DFT results

BeZnGe2N4 (space group #82) (at 4.5 GPa) was studied in r2SCAN, where its volume equals 10.0 Å³/atom.
Within r2SCAN, MgB2C2 (space group Pnnm) is found to have a volume of 9.2 Å³/atom.
HgPb3S3Se (space group Pmmm) was studied in PET-OMAD-S (machine-learned potential), where its volume equals 25.0 Å³/atom.
Within HSE06, L12 VIr3 is found to have a volume of 13.6 Å³/atom. As measured, VIr3 (Pm-3m) has a volume of 13.85 Å³/atom (diffraction).
Within r2SCAN+rVV10, TaPtAl (space group #74) is found to have a volume of 15.4 Å³/atom.
ordered LuTlS0.5Se1.5 (space group #156) was studied in PET-OMAD-S (machine-learned potential), where its volume equals 25.9 Å³/atom.
Ti3NbRu4 (space group Pmmm) was studied in optPBE-vdW, where its volume equals 15.0 Å³/atom.
Within r2SCAN+rVV10, MnCoNiZn (space group F-43m) is found to have a volume of 11.6 Å³/atom.
Within PET-MAD-S 1.6+D3(BJ) (machine-learned potential), ordered In0.25Ga0.75P (space group #25) is found to have a volume of 21.2 Å³/atom.
Li2RbPS4 (space group #121) was studied in r2SCAN, where its volume equals 22.6 Å³/atom.
RbFeTe2 (space group #15) was studied in PBEsol, where its volume equals 32.8 Å³/atom.
Pt3SSe2Te3 (space group #156) (+2% uniaxial strain along [1-100]) was studied in r2SCAN+D3(BJ), where its volume equals 22.3 Å³/atom.
Ge4O2SBr2 (space group #12) was studied in r2SCAN, where its volume equals 21.6 Å³/atom.
MgAl2Se4 (space group #121) was studied in r2SCAN+D3(BJ), where its volume equals 24.7 Å³/atom.
Pb2BiNbO6 (space group #123) was studied in r2SCAN, where its volume equals 15.2 Å³/atom.
Na2NiPd2Se4 (space group #69) was studied in r2SCAN, where its volume equals 22.3 Å³/atom.